{"compound": "hexagonal CdSe", "system": "-2% biaxial strain in the (0001) plane", "method": "PBEsol", "remark": "without LO-TO splitting", "ω_max(Γ) [cm^-1]": 188}
{"compound": "c-BN", "system": "+3% biaxial strain in the (001) plane", "method": "GW (G0W0 from PBE)", "calculated smallest valence-to-conduction band gap at the same k-point [eV]": 10.32, "measured": "BN (hexagonal (h-BN), P63/mmc): smallest direct gap = 6.45 eV (film, doped, 300 K, photocurrent excitation spectroscopy)"}
{"compound": "zinc-blende GaAs", "space_group": "F-43m", "system": "+4.5% biaxial strain in the (001) plane", "method": "PBE", "volume per atom [A^3/atom]": 25, "measured": "unstrained GaAs (F-43m): volume = 22.59 Å³/atom (diffraction)"}
{"compound": "B20 CoSi", "method": "PBE", "volume per atom [A^3/atom]": 11}
{"compound": "hcp Re", "space_group": "P63/mmc", "system": "+2.4% biaxial strain in the (0001) plane, other dimensions held", "method": "PBE", "electronic density of states near the Fermi level (within about 0.2 eV) [states/eV per atom]": 0.921, "total energy per atom referenced to zero strain [meV/atom]": 44.46, "half-trace of the in-plane stress tensor (compression negative) [GPa]": 18.32}
{"compound": "SnSiO4", "space_group": "I41md", "method": "PET-OMAD-S (machine-learned potential)", "Voigt–Reuss–Hill shear modulus [GPa]": 97.14, "E_Hill [GPa]": 252.8, "ω_max(Γ) of the simulation cell [cm^-1]": 852.2, "Poisson's ratio (Hill)": 0.301, "longitudinal wave speed c_L in a polycrystal [km/s]": 7.657, "S-wave velocity of the polycrystalline material [km/s]": 4.084}
{"compound": "NbC", "space_group": "Fm-3m", "system": "on the lattice of VC", "method": "PBEsol+SOC", "electronic density of states near the Fermi level (within about 0.2 eV) [states/eV per atom]": 0.285, "⟨v_F⟩ [10⁵ m/s]": 9.575}
{"compound": "ε-TiH2", "system": "at 3 GPa", "method": "PET-OMAD-S (machine-learned potential)", "remark": "without LO-TO splitting", "ω_max(Γ) [cm^-1]": 1361}
{"compound": "half-Heusler YPtSb", "method": "SCAN", "calculated bandgap energy [eV]": 0.2, "measured": "band gap = 0.16 eV (high-temperature resistivity)"}
{"compound": "InAlN2", "space_group": "P3m1", "method": "PBEsol", "remark": "without LO-TO splitting", "ω_max(Γ) [cm^-1]": 755}
{"compound": "CdHgTe2", "space_group": "R3m", "method": "PBEsol", "volume per atom [A^3/atom]": 35}
{"compound": "In2NP", "space_group": "R3m", "method": "PET-OMat-S (machine-learned potential)", "volume per atom [A^3/atom]": 21}
{"compound": "zinc-blende ZnO", "system": "at 5 GPa", "method": "rigid-ion Morse (force field)", "volume per atom [A^3/atom]": 11, "measured": "ZnO (P63mc) at ambient pressure: volume = 11.90 Å³/atom (293 K, diffraction)"}
{"compound": "zinc-blende AlAs", "space_group": "F-43m", "method": "mBJ", "calculated bandgap energy [eV]": 2.2, "measured": "band gap = 2.2 eV (0 K)"}
{"compound": "Al", "space_group": "Fm-3m", "method": "PBE", "electronic density of states near the Fermi level (within about 0.4 eV) [states/eV per atom]": 0.417}
{"compound": "α-GeTe", "system": "+1.2% biaxial strain in the (0001) plane", "method": "r²SCAN", "total energy per atom referenced to zero strain [meV/atom]": 2.182, "half-trace of the in-plane stress tensor (compression negative) [GPa]": 1.104}